| compound | symmetry | case | observed | functional | remark | result |
|---|---|---|---|---|---|---|
| tetragonal KNaCaY2ZrSb2SeCl2 | P4/nmm | - | - | DFT (LDA) | - | volume 25.4 Å³ per atom |
| Ta2NbOs2 | I4/mmm | (112) surface | - | DFT (r2SCAN) | perhaps lowered by a distortion | specific surface energy 2.59 J m⁻² |
| beta-NaAlO2 | - | - | - | DFT (r2SCAN) | - | G 47 GPa; E-modulus 119 GPa |
| tetragonal Fe2Ti2TeSe | P-4m2 | - | - | r2SCAN+rVV10 | - | G 85 GPa; E-modulus 218 GPa |
| triclinic AgIn3TeSe4 | P1 | - | - | r2SCAN+rVV10 | - | theoretical energy gap 0.80 eV |
| Dy3NiPd | C2/m | - | - | DFT (r2SCAN) | 4f moments left out | largest atomic magnetic moment 0.08 Bohr magnetons; magnetization 0.04 T; abs((N_↑ − N_↓)/(N_↑ + N_↓)) at E_F 6 %; lowest energy among non-FM spin configurations, referenced to FM 9 meV per magnetic atom |
| triclinic AsP3S6 | P-1 | - | - | HSE06+D3 | - | ΔH_f -0.17 eV atom⁻¹ |
| Zn2NCl | Pna21 | - | band gap 3.21 eV | hybrid DFT (HSE06) | - | theoretical lowest direct bandgap 3.54 eV |
| Ti19GeS36 | P-3m1 | - | - | DFT (r2SCAN) | - | G 30 GPa; E-modulus 72 GPa |
| tetragonal rubidium tin telluride (RbSnTe2) | I-42m | - | - | r2SCAN+rVV10 | - | theoretical density 5.11 g cm⁻³; cohesive energy E_c 2.98 eV atom⁻¹ |
| monoclinic Hg(HF)(OH)F | P21 | - | - | hybrid DFT (HSE06) | - | theoretical lowest direct bandgap 3.48 eV; theoretical band gap with SOC 3.37 eV |
| rhombohedral ZnB2O4 | R-3 | - | - | hybrid DFT (HSE06) | - | theoretical energy gap 7.00 eV |
| orthorhombic SrSO4 | Cmcm | - | - | HSEsol | - | theoretical energy gap 7.77 eV |
| ZrTiN2 | P63/mmc | (10-13) surface | - | DFT (r2SCAN) | - | specific surface energy 2.18 J m⁻² |
| monoclinic titanium vanadium carbide (Ti5VC3) | C2/m | - | - | DFT (r2SCAN) | - | G 120 GPa; E-modulus 301 GPa |
| tetragonal magnesium beryllium sulfide (MgBeS2) | I-42d | - | - | hybrid DFT (HSE06) | - | theoretical lowest direct bandgap 4.15 eV |
| tetragonal calcium yttrium silver telluride (Ca2YAgTe4) | I4/mmm | - | - | r2SCAN+rVV10 | - | incompressibility 46 GPa |
| Li3Hf9Ni3Pd5PtAl3Sn6 | Cm | - | - | hybrid DFT (HSE06) | - | theoretical energy gap 0.75 eV |
| monoclinic GeSiB5 | C2 | (100)-oriented surface | - | DFT-PBEsol | - | specific surface energy 2.22 J m⁻² |
| orthorhombic thallium copper tin selenide (Tl2Cu2SnSe4) | Ibam | - | - | r2SCAN+rVV10 | - | theoretical energy gap 0.00 eV |
| monoclinic Hf3Ti9Sn3C8As3 | Pm | - | - | DFT (r2SCAN) | - | volume 14.5 Å³ per atom |
| V36Au12C25 | P31m | - | - | DFT (r2SCAN) | - | theoretical energy gap 0.00 eV |
| Rb2Ga7Te | Cmce | - | - | r2SCAN+rVV10 | - | net spin moment 0.00 μB per atom |
| monoclinic platinum titanium oxide (PtTi15O32) | C2 | - | - | DFT (r2SCAN) | - | incompressibility 229 GPa |